Simulation summary

[PET-MAD-S 1.6 (machine-learned potential)] Na2MgHgF6 (R3), +1% uniaxial strain along [1-100]: volume = 13 Å³ per atom
[r²SCAN+rVV10] β-PbO (Pbcm, no. 57): volume = 19 Å³ per atom; vs experimental value: volume = 19.22 Å³/atom (diffraction)
[GAM] Sc3Cu2Sn3 (P-62m): volume = 20 Å³ per atom
[OFR2] Zr6NiIn2 (P-62m): volume = 21 Å³ per atom
[HSE06 hybrid DFT] PbO2 (Pnnm, no. 58): volume = 14 Å³ per atom; vs experimental value: PbO2 (P42/mnm): volume = 13.88 Å³/atom (diffraction)
[DFT (PBEsol)] Tl5Br3I2 (C2/m, no. 12): volume = 38 Å³ per atom
[DFT (PBEsol)] Hg3Zn5S5Se3 (P3m1, no. 156), -1.2% equibiaxial strain in (0001): volume = 22 Å³ per atom
[r²SCAN+D3(BJ)-ATM] RbKS (Pnma, no. 62): volume = 32 Å³ per atom